{"formula": "rubidium nickel palladium fluoride (Rb2NiPdF6)", "sg": "Fm-3m", "xc": "r²SCAN+U", "density [g/cm³]": 5.10, "energy above competing phases [meV/atom]": 3}
{"formula": "yttrium nickel aluminum germanide (Y3NiAl3Ge2)", "sg": "P-62m", "xc": "DFT-PBE", "net magnetic moment [μB per atom]": 0.00}
{"formula": "cesium iron arsenide (CsFe2As2)", "sg": "I4/mmm", "case": "double counting: following, kelvin: 600", "xc": "PBEsol+DMFT at 600 K, paramagnetic", "paramagnet's gap by DMFT [eV]": 0.0, "paramagnet's largest lasting local moment along one axis by DMFT [μB]": 2.9, "largest instantaneous local moment along one axis by DMFT [μB]": 3.11, "measured": "CsFe2As2 (I4/mmm): band gap 0 eV (a metal, no gap)"}
{"formula": "barium cadmium arsenide (Ba2Cd2As3)", "sg": "C2/m", "xc": "HSEsol", "formation energy [eV per atom]": -0.92}
{"formula": "rubidium gold iodide (RbAuI2)", "sg": "I-42m", "xc": "r²SCAN+rVV10", "net magnetic moment [μB per atom]": 0.00}
{"formula": "V5RuGa2 intermetallic", "sg": "P-4m2", "xc": "DFT-PBEsol", "volume [Å³ per atom]": 13.1}
{"formula": "thallium cadmium tin telluride (Tl2CdSnTe4)", "sg": "I-42m", "xc": "r²SCAN+rVV10", "shear modulus [GPa]": 14.8, "Young's modulus [GPa]": 37.6}
{"formula": "SrN2", "sg": "I4/mmm", "xc": "r²SCAN+rVV10", "net magnetic moment [μB per atom]": 0.00}
{"formula": "Li3MoCl6", "sg": "R3m", "xc": "r²SCAN+D4", "largest atomic moment [μB]": 1.79, "magnetisation [T]": 0.00, "lead of parallel spins over the best other order [meV per magnetic atom]": -140}
{"formula": "IrSeBr", "sg": "R-3", "case": "NM calculation", "xc": "r²SCAN+rVV10", "volume [Å³ per atom]": 21.8}
{"formula": "L12 Mn3Rh", "sg": "Pm-3m", "xc": "DFT-r2SCAN", "volume [Å³ per atom]": 14.1}
{"formula": "yttrium rhodium silicide (Y4RhSi)", "sg": "P4/mcc", "xc": "DFT-r2SCAN", "formation energy [eV per atom]": -0.60}
{"formula": "alpha-AlF3", "sg": "R-3c", "xc": "DFT-r2SCAN", "bulk modulus [GPa]": 45, "measured": "bulk modulus 53.06 GPa (powder, 295 K, diamond-anvil X-ray diffraction)"}
{"formula": "Ba3Gd2Co2O10", "sg": "P321", "xc": "DFT-r2SCAN", "volume [Å³ per atom]": 19.3}
{"formula": "Rb3La2AuO4", "sg": "R-3m", "xc": "DFT-r2SCAN", "volume [Å³ per atom]": 22.2}
{"formula": "LiC6Br", "sg": "P-6m2", "xc": "r²SCAN+rVV10", "formation energy [eV per atom]": -0.39}
{"formula": "LaB3O6", "sg": "R3", "case": "no spin", "xc": "DFT-PBE", "volume [Å³ per atom]": 8.9, "measured": "LaB3O6 (C2/c): volume 10.53 Å³/atom (diffraction)"}
{"formula": "silver gold selenide (Ag3Au5Se4)", "sg": "P-1", "xc": "DFT-HSE06", "calculated least direct gap [eV]": 1.78}
{"formula": "chalcopyrite LGSe", "xc": "r²SCAN+rVV10", "density [g/cm³]": 4.24, "energy above competing phases [meV/atom]": -75, "cohesive energy [eV/atom]": 3.56, "measured": "LiGaSe2 (Pna21): density 4.24 g/cm³ (single crystal, calculated from X-ray cell)"}
{"formula": "Sn2GeSbAs", "sg": "P-3m1", "xc": "DFT-r2SCAN", "volume [Å³ per atom]": 31.0}
{"formula": "Mn3Ir4 intermetallic", "sg": "Cmcm", "xc": "DFT-r2SCAN", "density [g/cm³]": 16.17, "energy above competing phases [meV/atom]": 12, "cohesive energy [eV/atom]": 5.85, "states at Fermi level [per eV per atom]": 0.58}
{"formula": "LiCa9", "sg": "R-3m", "xc": "DFT-r2SCAN", "net magnetic moment [μB per atom]": 0.00}
{"formula": "platinum copper boride (Pt6Cu2B)", "sg": "Fm-3m", "xc": "DFT-PBE", "density [g/cm³]": 16.78, "energy above competing phases [meV/atom]": 21, "cohesive energy [eV/atom]": 5.31, "states at Fermi level [per eV per atom]": 0.85}
{"formula": "ThICl3", "sg": "I212121", "case": "start: HSE06", "xc": "GW (G0W0@HSE06)", "calculated band gap [eV]": 5.41}